DFT-PBE run on Co6TaTi (P4/mmm), +1.12% shear deformation between [110] and [001] finished: density of states within about 0.2 eV of the Fermi level = 1.147 states/eV per atom, energy relative to the unstrained cell = 0.775 meV/atom, shear stress = 1.862 GPa
PET-OMat-S (machine-learned potential) run on In5N2Sb3 (R3m) finished: shear modulus (Hill average) = 10.55 GPa, Young's modulus (Hill average) = 29.17 GPa, elastic constant C11 = 45.48 GPa, elastic constant C12 = 30.72 GPa, elastic constant C13 = 39.17 GPa, elastic constant C33 = 90.95 GPa
MACE-MPA-0 (machine-learned potential) run on BaPb (Cmcm), +0.8% biaxial strain in the (001) plane finished: energy relative to the unstrained cell = 0.840 meV/atom, mean in-plane stress, positive in tension = 0.390 GPa
PBE+U run on CoMnO5Sr2 (Ima2) finished: formation energy = -2.40 eV per atom
DFT-r2SCAN run on CSiSnTa (P3m1) finished: volume = 17.0 Å³ per atom
SevenNet-l3i5 (machine-learned potential) run on Co2FePt (P2/m) finished: shear modulus (Hill average) = 77.64 GPa, Young's modulus (Hill average) = 208.2 GPa, Poisson's ratio (Hill average) = 0.341, longitudinal speed of sound in a polycrystal = 5.145 km/s, transverse speed of sound in a polycrystal = 2.530 km/s, elastic Debye temperature = 363.3 K
DFT-PBE run on AlNbO4 (P21/c) (remark: doubtful) finished: mean electron effective mass = 1.18 electron masses
DFT-PBEsol run on AuO3Sc (C2/c) finished: mean electron effective mass = 1.05 electron masses
B3LYP run on rhombohedral BaO3Ti, at 5 gigapascals finished: computed band gap = 4.06 eV [measured: BaO3Ti (P4mm) at ambient pressure: band gap = 3.2 eV]
PET-OMat-S+D3(BJ) (machine-learned potential) run on wolframite-type MgO4W (P2/c), +1.6% equibiaxial strain in (100) finished: volume = 11.4 Å³ per atom [measured: unstrained MgO4W (P2/c): volume = 10.98 Å³/atom (diffraction)]
PET-OMat-S (machine-learned potential) run on Mo6PbS8 (R-3) finished: formation energy = -0.70 eV per atom
DFT-PBEsol run on BaK2MgO8P2 (P-3m1), -1.5% equibiaxial strain in (0001) finished: energy relative to the unstrained cell = 4.592 meV/atom, mean in-plane stress, positive in tension = -3.457 GPa
HSE06@PBE run on Sr2ZrHfO6 (Pmm2) finished: computed smallest direct gap = 5.725 eV
DFT-PBEsol run on MnP-type CrP finished: density of states within about 0.2 eV of the Fermi level = 0.819 states/eV per atom
PET-OMAD-S (machine-learned potential) run on hcp Hf (remark: without LO-TO splitting) finished: highest zone-center phonon frequency = 115 cm⁻¹
DFT (LDA) run on CMoSiW (Pmm2), -0.5% equibiaxial strain in (100) finished: density of states within about 0.2 eV of the Fermi level = 0.446 states/eV per atom, mean Fermi velocity = 4.127 10⁵ m/s, energy relative to the unstrained cell = 0.757 meV/atom, mean in-plane stress, positive in tension = -1.586 GPa
WC run on antifluorite Mg2Sn (Fm-3m), at 8 GPa (remark: doubtful: the gap is so narrow that the bands may be crossed or inverted) finished: computed smallest direct gap = 2.119 eV [measured: Mg2Sn (Fm-3m) at ambient pressure: smallest direct gap = 1.2 eV]
DFT (LDA) run on B2 MnNi (Pm-3m) finished: net magnetic moment = 2.08 μB per atom
GLLB-SC run on Ba2CaS6W (I4/m), -3% equibiaxial strain in (001) finished: computed band gap = 0.75 eV
DFT-PBEsol run on TaSbS5 (Cmcm) finished: formation energy = -0.04 eV per atom
PET-OMat-S (machine-learned potential) run on AgAl2Co (P4/mmm) finished: formation energy = -0.33 eV per atom
DFT-PBEsol run on HfO8Sn2Zr (Pmmm) finished: computed band gap = 1.68 eV
rVV10 run on Ag (C2/m), +2.4% equibiaxial strain in (001) finished: volume = 18.3 Å³ per atom [measured: unstrained Ag (Fm-3m): volume = 17.05 Å³/atom (293 K, diffraction)]
DFT (LDA) run on O8TaTi3 (P2/m) finished: largest spin moment on one atom = 0.145 μB
HSE06@PBE run on PtSe2, two-dimensional structure, uniaxial strain of +4% in the sheet plane, transverse to the shortest primitive vector finished: computed smallest direct gap = 1.877 eV
r2SCAN+D3(BJ) run on 4H-SZn, P63mc (form 1) before relaxation finished: formation energy = -1.03 eV per atom [measured: SZn (F-43m): formation enthalpy = -206 kJ/mol (298 K, thermochemical tables)]
DFT-PBEsol run on CN8Si5 (I-4), uniaxially strained by -1% along [001] finished: energy relative to the unstrained cell = 0.815 meV/atom, uniaxial stress, positive in tension = -2.855 GPa
DFT-PBE run on Mo2S2SeTe, two-dimensional structure finished: computed band gap = 1.27 eV
PET-MAD-S 1.6 (machine-learned potential) run on BLaNNi (P4/nmm), -1.5% equibiaxial strain in (100) finished: energy relative to the unstrained cell = 3.701 meV/atom, mean in-plane stress, positive in tension = -3.172 GPa
HSEsol run on GeO4Sn (Cmmm), uniaxially strained by +3% along [001], zero transverse strain finished: computed band gap = 2.26 eV
rev-vdW-DF2 run on O3Si2 (Cmcm) finished: volume = 10.8 Å³ per atom
DFT-HSE06 run on BaPbSe6V2 (P-6m2) finished: computed band gap = 0.00 eV